Simulation summary

- BiSbSeTe2 (space group R3m): HSE06 (remark: doubtful: the step to a band edge, which was taken from another method's bands, may not hold here) theoretical band gap 0.20 eV
- In8Se7S (space group Pm): BLYP+D3 (remark: doubtful: it includes the strain energy of another functional's geometry) formation energy -0.65 eV/atom
- IrNi2Cu2Al5 (space group Cm): MACE-MPA-0 (machine-learned potential) shear modulus (Hill average) 69.52 GPa, Young's modulus (Hill average) 176.3 GPa, Poisson's ratio (Hill average) 0.268, longitudinal speed of sound in a polycrystal 5.696 km/s, transverse speed of sound in a polycrystal 3.207 km/s, elastic Debye temperature 440.3 K
- PbSe (lead monoselenide), film with its surfaces parallel to the (110) planes, about 9 Å thick, with tin in place of the outermost lead: HSE06@PBE electron affinity 3.84 eV
- tetragonal rutile tin(IV) oxide, neutral tin-site vacancy (VSn), 24-atom supercell, Sn-rich conditions: PET-OMat-S+D3(BJ) (machine-learned potential) formation energy 12.26 eV
- orthorhombic TiMo2Si6 (space group C222, no. 21), neutral interstitial boron atom (B_i), calculated in a cell of 36 atoms: PBEsol density of states within about 0.4 eV of the Fermi level 0.330 states/eV per atom
- CuInSe2 (space group P3m1), (11-20) surface, 8.1 Å film: PBE ionization energy 5.07 eV; vs expt.: CuInSe2 (I-42d): ionisation energy 5.65 eV (single crystal, (011) face, photoelectron spectroscopy)
- orthorhombic MgGeN2 (space group Pna21), (100) surface, 11.0 Å film: PBEsol electron affinity 3.50 eV
- monoclinic Li2Sb2SeS3 (space group Pm, no. 6): r²SCAN volume 22.8 Å³/atom
- Na2Pt4Se3S3 (space group Cm): MACE-MPA-0 (machine-learned potential) formation energy -0.59 eV/atom
- trigonal TaMoN2 (space group P-3m1, no. 164): PBE density of states within about 0.4 eV of the Fermi level 0.392 states/eV per atom
- trigonal PbSiC2 (space group P3m1, no. 156), (11-20) slab, 5.1-Å-thick slab: PW91 theoretical smallest direct gap 0.424 eV
- Sr2ZrTiO6 (space group I4/m), Cl substituting for O (6-fold site), 1 in 24: PBE substitution energy 3.70 eV
- orthorhombic Si5Ge2CSn2 (space group Imm2, no. 44): PET-MAD-S 1.6 (machine-learned potential) (remark: doubtful: the cell and its end members may not have kept one structure) energy of mixing from Si5Ge3Sn2 and Si5C3Sn2 in the Imm2 structure 0.638 meV/atom
- tetragonal Cu2CaO2 (space group I4_1/amd, no. 141), nitrogen replacing oxygen (NO), 25% N doping: HSE06 theoretical widest gap near the Fermi level 1.231 eV, theoretical gap between filled and empty levels 0.143 eV, net spin moment of the cell 0.999 μB, largest spin moment on one atom 0.206 μB
- rhombohedral In2S3 (diindium trisulfide) (space group R-3c, no. 167), (10-11) slab, 8.2-Å-thick slab: WC ionization energy 6.71 eV
- WMo2Si6 (space group C222), (001) surface, 13.2 Å film: SCAN (remark: doubtful: it includes the strain energy of another functional's geometry) surface energy 2.19 J/m2
- zincblende zinc monoxide, (1 1 0) slab, 8.2-Å-thick slab: HSE06@PBE ionization energy 7.49 eV; vs expt.: ZnO (P63mc): ionisation energy 7.3 eV (n-type, depends on adsorbed gases)
- orthorhombic WMo3S8 (space group Pmm2, no. 25), scandium replacing molybdenum (ScMo) (site 2 of 3), 1 of 6 replaced: PBE+D3(BJ) lattice constant a 3.200 Å, lattice constant b 11.95 Å, lattice constant c 5.543 Å, mean distance from the doped site to its 6 nearest neighbours 2.479 Å, change in volume per atom 2.087 %
- GaAl2As3 (space group I-4m2), (100) surface, 6.0 Å film: PBE electron affinity 4.97 eV
- tetragonal Ti2NbN3 (space group I4/mmm, no. 139), (0 0 1) slab, 19.2-Å-thick slab: r²SCAN density of states within about 0.2 eV of the Fermi level 0.434 states/eV per atom
- monoclinic W3MoSTe7 (space group Pm, no. 6), nanosheet, 1 ML: PBE+rVV10L (remark: doubtful) work function 4.43 eV
- cubic ZnTe (zinc telluride) (space group F-43m, no. 216), (1 1 0) slab, 19.3-Å-thick slab: PBE ionization energy 5.10 eV; vs expt.: ionisation energy 5.76 eV ((110) face)
- La8O4Se3S5 (space group P1): MACE-MPA-0 (machine-learned potential) formation energy -2.70 eV/atom